Simulation summary

hexagonal CdTe, initialized in the wurtzite phase; WC; formation energy: -0.38 eV/atom; vs lab value: CdTe (F-43m): formation enthalpy = -0.477 eV/atom (298 K)
Cs2GeF6 in Fm-3m; DFT (r2SCAN); volume: 20.1 Å³/atom; vs lab value: volume = 20.18 Å³/atom (diffraction)
L12 MnPt3; DFT (r2SCAN); volume: 14.9 Å³/atom; vs lab value: volume = 14.80 Å³/atom (diffraction)
MoSSe, sheet, in-plane strain: +2%, biaxial; GFN1-xTB (tight binding); energy relative to the unstrained cell: 7.757 meV/atom; mean in-plane stress, positive in tension: 1.879 N/m
KCsO in F-43m, no. 216, biaxially strained by -0.8% in the (111) plane; DFT (r2SCAN); theoretical smallest direct gap: 2.812 eV
rocksalt AlN; AM05; formation energy: -1.44 eV/atom; vs lab value: AlN (hexagonal, P63mc): formation enthalpy = -318 kJ/mol (298 K)
Ge3Si in P-4m2, +1.5% uniaxial strain along [100]; PET-OMat-S (machine-learned potential) (remark: without LO-TO splitting); highest zone-center phonon frequency: 379 cm-1
Pb2BiNbO6 in Amm2, on the lattice of Ba2BiNbO6; HSE06@PBE; theoretical band gap: 2.39 eV
ZrCl, sheet, -0.8% biaxial strain in its plane; DFT-PBE; density of states within about 0.2 eV of the Fermi level: 0.267 states/eV per atom
NbTaNa2S6 in P4/m, no. 83, at 6 GPa; RPBE+SOC; density of states within about 0.2 eV of the Fermi level: 0.182 states/eV per atom
ReMo2NbS8 in P-6m2, no. 187, biaxially strained by -1.6% in the (0001) plane; PBE+D3(BJ); net magnetic moment: 0.04 μB/atom
Tl in Im-3m; PET-MAD-S 1.6 (machine-learned potential); bulk modulus: 27 GPa; vs lab value: Tl (P63/mmc): bulk modulus = 37.53 GPa (isothermal)
Co3RuGeSi3 in R3, no. 146, biaxially strained by +1.5% in the (0001) plane; DFT-PBEsol (remark: doubtful); mean in-plane stress, positive in tension: 5.217 GPa
AlIn2N2P in Pm, no. 6; DFT-PBEsol; volume: 16.3 Å³/atom
In2AsSb in P-4m2; PET-OMAD-S (machine-learned potential); formation energy: -0.12 eV/atom
BiZnF6 in R-3, no. 148, uniaxial strain ε = +1.2% along [0001]; DFT-PBE; volume: 17.1 Å³/atom
GaIn3Te4, sheet, in-plane strain: -1.5%, biaxial; PBE+D3(BJ) (remark: doubtful); electron affinity: 4.00 eV
Pd3Co5Fe2 in P3m1, no. 156; DFT (LDA); density of states within about 0.2 eV of the Fermi level: 1.361 states/eV per atom; spin polarisation near the Fermi level: -35.80 %; largest spin moment on one atom: 2.311 μB
IrRhO4 in Cmmm, no. 65; DFT-PBEsol; longest distance from Rh to its first shell of neighbours: 1.983 Å
CrCuO2 in C2/m, no. 12; CHGNet 0.3.0 (machine-learned potential) (remark: doubtful); volume: 11.5 Å³/atom; vs lab value: CrCuO2 (R-3m): volume = 10.91 Å³/atom (diffraction)
Hg3CdS2Se2 in P3m1, no. 156; Stillinger-Weber (force field); volume: 26.5 Å³/atom
Ca2Cl3Br in P-6m2, no. 187; DFT-PBEsol; volume: 34.3 Å³/atom
Sb4SeS in P-3m1; vdW-DF (remark: doubtful); density of states within about 0.4 eV of the Fermi level: 0.482 states/eV per atom
W2CoNi in P4/mmm, on the lattice of Fe2CoNi; DFT-PBE (remark: doubtful); mean Fermi velocity: 2.769 10⁵ m/s
galena (PbS) in Fm-3m; DFT-PBEsol; volume: 25.6 Å³/atom; vs lab value: volume = 26.06 Å³/atom (250 K, diffraction)
NiPSe3 in R3, +1.5% biaxial strain in the (0001) plane; r2SCAN+rVV10; lattice constant a: 6.232 Å; lattice constant c: 19.50 Å; density: 4.960 g/cm³; mean distance to the nearest neighbour: 2.280 Å; shortest distance from Ni to its first shell of neighbours: 2.574 Å; longest distance from Ni to its first shell of neighbours: 2.575 Å
W2PtNi in C2/m; RPBE; theoretical band gap: 0.00 eV
Al4ZnPt in I422, no. 97; PET-OMAD-S (machine-learned potential); volume: 15.9 Å³/atom
GaP, sheet; hybrid DFT (HSE06); ionization energy: 5.81 eV
Sc2In2GaN5 in R3m, +3% uniaxial strain along [0001]; DFT-PBEsol; lattice constant a: 3.170 Å; lattice constant c: 39.87 Å; density: 6.593 g/cm³; mean distance to the nearest neighbour: 2.245 Å; shortest distance from In to its first shell of neighbours: 2.308 Å; longest distance from In to its first shell of neighbours: 2.334 Å
Zn2TeSe in P-4m2, no. 115, biaxially strained by -1% in the (100) plane; mBJ; theoretical smallest direct gap: 2.142 eV; vs lab value: unstrained ZnSe0.5Te0.5 (alloy, F-43m): band gap = 2.3 eV
Ta3LaO9 in C2/m, no. 12, uniaxial strain ∥ [010]: +2%, transverse dimensions constant; rev-vdW-DF2 (remark: doubtful); hole mass (harmonic mean over directions): 1.585 m_e